Calculated properties

crystal	symmetry	system	method	calculated smallest direct gap [eV]	measured
In2GaP3	Imm2	-	HSE06@PBE	1.823	-
ZrO2	-	(010) film, about 8 Å thick, with tungsten in place of the outermost zirconium	DFT (PBE)	1.505	-
scheelite-type HfGeO4(0 0 1)	-	10.5 Å thin film	HSE06@PBE	5.767	-
ordered Mg0.25Cd0.75O	Amm2	-	r²SCAN+D3(BJ)	0.713	-
ordered InTe0.5S0.5(1 0 0)	Pmn21	4.2 Å thin film	HSE06 hybrid DFT	1.805	-
AuBr	P42/ncm	sheet, 1 layer	DFT-LDA	2.013	-
Ge3Si	P-4m2	-	DFT-LDA	0.502	-
KTlCl2(10-10)	P-3m1	11.2 Å thin film	DFT (PBEsol)	3.573	-
Bi2SeTe2	R3m	sheet, 2 layers thick	GLLB-SC	1.053	bulk Bi2SeTe2 (kawazulite, rhombohedral tetradymite-type, R-3m): band gap = 0.3 eV (single crystal, 295 K, infrared reflectance with Kramers-Kronig analysis)
β-GaAlO3	C2/m	(100) surface, 17.9 Å film	HSE06@PBE	4.897	GaAlO3 (alloy, R-3c): band gap = 6.45 eV (film, XPS energy-loss onset)
orthorhombic MgGeN2	Pna21	(010) surface, 6.6 Å film	PBE+D3	2.187	MgGeN2 (Pna21): band gap = 4.28 eV (film, optical transmittance)
CdTe(1 1 0)	-	11.7 Å thin film	HSE06@PBE	1.867	bulk CdTe (cubic, F-43m): band gap = 1.45 eV
Na2ZnGeO4	C2/m	(010) surface, 4.5 Å film	DFT (PBE)	0.932	-
TiGeO4	Cmmm	-	DFT (PBE)	1.234	-
hieratite (K2SiF6)	-	-	DFT-LDA	7.164	optical gap = 9.6 eV (powder, 7.3 K, exciton peak in synchrotron VUV luminescence excitation spectrum)
thenardite (Na2SO4)	Fddd	(010) surface, 12.2 Å film	HSE03	5.814	-